Calculated properties

With DFT (PBEsol), we obtain for cubic Ni2CuSn in #216 (at 1.5 GPa) a V/N of 12.8 Å³/atom. In experiments on Ni2CuSn (Fm-3m) at ambient pressure, the volume is 13.05 Å³/atom (diffraction).